First-principles data

formula	space group	case	theory	remark	result	expt.
Cd2HgTe3	P3m1	-	LDA (VWN)	-	theoretical energy band gap 0.00 eV	-
SrCaSiO4	Cmcm	-	DFT-PBEsol	-	volume 11.3 Å³ per atom	SrCaSiO4 (Pna21): volume = 13.21 Å³/atom (diffraction)
orthorhombic MnPtIr<sub>2</sub>	Pmmm	on the lattice of Co2PtMn	DFT-r2SCAN	-	theoretical energy band gap 0.00 eV	-
HfV4Mo	Cmmm	on the lattice of TiV4Mo	DFT-r2SCAN	-	K<sub>0</sub> 219 GPa	-
trigonal Pb<sub>4</sub>Ni<sub>3</sub>Pt<sub>2</sub>	P3m1	at 9 GPa	DFT-r2SCAN	-	volume 17.8 Å³ per atom	-
tetragonal PdFeSc<sub>4</sub>	P4/mmm	-	WC	-	density of states within about 0.2 eV of the Fermi energy 0.860 states/eV per atom	-
HfTi3MoS10	P3m1	-	MS-B86bl	-	theoretical energy band gap 0.00 eV	-
monoclinic Ni<sub>3</sub>IrGe<sub>2</sub>Si<sub>2</sub>	Pm	-	WC	doubtful: it includes the strain energy of another functional's geometry	heat of formation -0.47 eV per atom	-